{"compound": "ZrSnPt3Se10", "space_group": "P3m1", "system": "at 6 GPa", "method": "rVV10", "remark": "without LO-TO splitting", "highest optical phonon frequency at Γ [cm⁻¹]": 254}
{"compound": "rocksalt AlP", "space_group": "#225", "method": "GFN1-xTB (tight binding)", "remark": "without LO-TO splitting", "highest optical phonon frequency at Γ [cm⁻¹]": 208, "observed": "AlP (F-43m): zone-centre TO phonon = 54.6 meV (300 K)"}
{"compound": "Fe5Si", "space_group": "Cmmm", "method": "r2SCAN", "remark": "without LO-TO splitting", "highest optical phonon frequency at Γ [cm⁻¹]": 348}
{"compound": "Li2InAlSeS3", "space_group": "#1", "method": "PBEsol", "remark": "without LO-TO splitting", "highest optical phonon frequency at Γ [cm⁻¹]": 427}
{"compound": "ordered Sn0.5Si0.5O2", "space_group": "#17", "method": "rigid-ion Morse (force field)", "remark": "without LO-TO splitting", "highest optical phonon frequency at Γ [cm⁻¹]": 1031}
{"compound": "Br3F", "space_group": "#36", "system": "pressure: 2 GPa", "method": "HSE06+D3", "remark": "without LO-TO splitting", "highest optical phonon frequency at Γ [cm⁻¹]": 493}
{"compound": "Cs2AgAuTe2", "space_group": "#187", "method": "PET-OMat-S+D3(BJ) (machine-learned potential)", "remark": "without LO-TO splitting", "highest optical phonon frequency at Γ [cm⁻¹]": 141}
{"compound": "Mo3SnS7Se", "space_group": "#156", "method": "r2SCAN+D3(BJ)", "remark": "without LO-TO splitting", "highest optical phonon frequency at Γ [cm⁻¹]": 452}
{"compound": "BiSI", "space_group": "#12", "method": "MACE-MPA-0+D3(BJ) (machine-learned potential)", "remark": "without LO-TO splitting", "highest optical phonon frequency at Γ [cm⁻¹]": 276, "observed": "BiSI (Pnma): highest zone-centre phonon = 284 cm⁻¹ (film, Raman)"}
{"compound": "LiGeNO", "space_group": "#59", "method": "PBEsol", "remark": "without LO-TO splitting", "highest optical phonon frequency at Γ [cm⁻¹]": 737}
{"compound": "Li2CdI4", "space_group": "#65", "method": "PBEsol", "remark": "without LO-TO splitting", "highest optical phonon frequency at Γ [cm⁻¹]": 270}
{"compound": "LaCuAl2Ga", "space_group": "I4mm", "system": "+1.5% biaxial strain in the (001) plane", "method": "MACE-MPA-0 (machine-learned potential)", "remark": "without LO-TO splitting", "highest optical phonon frequency at Γ [cm⁻¹]": 273}
{"compound": "Hf2WSb", "space_group": "P4/mmm", "method": "PET-OMat-S (machine-learned potential)", "remark": "without LO-TO splitting", "highest optical phonon frequency at Γ [cm⁻¹]": 164}
{"compound": "LiICl2", "space_group": "#166", "method": "r2SCAN", "remark": "doubtful: it relaxed to a cell whose proportions differ from the given one's by over 8%; without LO-TO splitting", "highest optical phonon frequency at Γ [cm⁻¹]": 452}
{"compound": "SnSi4O9", "space_group": "#5", "method": "r2SCAN", "remark": "without LO-TO splitting", "highest optical phonon frequency at Γ [cm⁻¹]": 1104}
{"compound": "MgHfPd2", "space_group": "Fm-3m", "method": "PET-OMat-S (machine-learned potential)", "remark": "without LO-TO splitting", "highest optical phonon frequency at Γ [cm⁻¹]": 254}
{"compound": "SrHfV2O8", "space_group": "#164", "method": "PBEsol", "remark": "without LO-TO splitting", "highest optical phonon frequency at Γ [cm⁻¹]": 974}
{"compound": "Ta2Si", "space_group": "#140", "system": "(110) in-plane biaxial strain of +1.2%", "method": "PET-OMAD-S (machine-learned potential)", "remark": "without LO-TO splitting", "highest optical phonon frequency at Γ [cm⁻¹]": 388}
{"compound": "Sc2PbZrO6", "space_group": "#146", "method": "r2SCAN", "remark": "without LO-TO splitting", "highest optical phonon frequency at Γ [cm⁻¹]": 668}
{"compound": "ScPtPd2", "space_group": "P4/mmm", "system": "at 10 GPa", "method": "HSE06", "remark": "without LO-TO splitting", "highest optical phonon frequency at Γ [cm⁻¹]": 236}
{"compound": "YNi2", "space_group": "#227", "system": "in the CmNi2 lattice", "method": "r2SCAN", "remark": "without LO-TO splitting", "highest optical phonon frequency at Γ [cm⁻¹]": 246}
{"compound": "Hf2W3Pt", "space_group": "#166", "method": "PBEsol", "remark": "without LO-TO splitting", "highest optical phonon frequency at Γ [cm⁻¹]": 259}
{"compound": "AuInTe4", "space_group": "#12", "method": "SevenNet-0 (machine-learned potential)", "remark": "without LO-TO splitting", "highest optical phonon frequency at Γ [cm⁻¹]": 154}
{"compound": "ordered Ga0.8Al0.2N", "space_group": "#160", "method": "PBEsol", "remark": "without LO-TO splitting", "highest optical phonon frequency at Γ [cm⁻¹]": 772}